In32As2Te15S31 in Cm, no spin by HSEsol -> computed Eg 1.48 eV
Sr2PbSnTe4 in R-3m by hybrid DFT (HSE06) -> computed Eg 1.87 eV
Bi3 In1 O6 in R-3, rhombohedral by hybrid DFT (HSE06) -> computed Eg 3.31 eV
Bi2 Li2 Rb1 Sb1 Se3 Te3 in Cm, monoclinic by r²SCAN+rVV10 -> computed Eg 1.20 eV
Cu1 La4 Pd3 in Pmm2, orthorhombic by DFT (r2SCAN) -> computed Eg 0.00 eV
Ag16 Ca7 Cd1 Te16 in P-3m1, trigonal by HSEsol -> computed Eg 0.61 eV
Cs1 O2 Sc4 Si1 Te2 in P4/mmm, tetragonal by DFT (r2SCAN) -> computed Eg 0.00 eV
Ba3Ca4H12Br2 in P-6 by hybrid DFT (HSE06) -> computed Eg 4.09 eV
B8 Ba24 O24 P7 Rh1 in P-3m1, trigonal by hybrid DFT (HSE06) -> computed Eg 2.09 eV
In1 Na1 Te2 in I-42d, tetragonal by r²SCAN+rVV10 -> computed Eg 1.77 eV
Ag1 F1 Se1 Sr1 in P4/nmm, tetragonal by DD-RSH-CAM with spin-orbit coupling -> computed Eg 2.72 eV
Fe3 Pd1 Zr2 in R-3m, rhombohedral by DFT (r2SCAN) -> computed Eg 0.00 eV
V2 W1 in I4/mmm, tetragonal by DFT (r2SCAN) -> computed Eg 0.00 eV
Mg1 Se2 Zn1 in P-4m2, tetragonal by hybrid DFT (HSE06) -> computed Eg 2.79 eV
Cu4 Sc1 Y1 in F-43m, cubic by DFT (r2SCAN) -> computed Eg 0.00 eV
As1 Ge1 Si1 in C2/m, monoclinic by hybrid DFT (HSE06) -> computed Eg 1.25 eV
Hg2Nb2O7 pyrochlore by an optimally tuned hybrid with spin-orbit coupling -> computed Eg 1.96 eV [experimental value: band gap = 1.8 eV (n-type electrode)]
Be1 Cs2 O8 Ti3 in P21, monoclinic by DFT (r2SCAN) -> computed Eg 3.20 eV
Al19 Co8 Li9 in P-31m, trigonal by DFT (r2SCAN) -> computed Eg 0.00 eV
B2 Nd1 O6 Sc1 in R-3, rhombohedral by DFT (r2SCAN) (remark: 4f levels left out) -> computed Eg 5.12 eV
PtCu3 in Pm-3m by DFT (r2SCAN) -> computed Eg 0.00 eV [experimental value: band gap = 0 eV (ordered L1_2, metallic, no gap)]
Mo3 Ni1 Pt2 in P21/m, monoclinic by DFT (r2SCAN) -> computed Eg 0.00 eV
Ca1 Hf2 Li2 N4 in R-3m, rhombohedral by hybrid DFT (HSE06) -> computed Eg 2.04 eV
In16 O55 Se1 Sn16 in P-43m, cubic by hybrid DFT (HSE06) -> computed Eg 2.04 eV
Sn2Nb2O7 in C2/c by r²SCAN+rVV10 -> computed Eg 1.47 eV [experimental value: Sn2Nb2O7 (Fd-3m): band gap = 2.3 eV (powder, diffuse reflectance absorption edge)]
Be8 Sn1 Te32 Zn23 in P-42m, tetragonal by HSEsol -> computed Eg 1.44 eV
Cu2 O13 W4 in P1, triclinic by DFT (r2SCAN) -> computed Eg 0.84 eV
Hf1 Mg2 N3 in C2/m, monoclinic by DFT (r2SCAN) -> computed Eg 0.00 eV
Cu4S3 in R-3m by DFT (PBEsol) -> computed Eg 0.00 eV
Ca1 Li2 O4 Ti1 in Pmn21, orthorhombic by hybrid DFT (HSE06) -> computed Eg 6.45 eV
Sr2MnGe3(PO4)6 in P-1 by r²SCANh -> computed Eg 5.54 eV
Bi1 In1 O6 Sn4 Zn6 in Pm, monoclinic by r²SCAN+rVV10 -> computed Eg 0.00 eV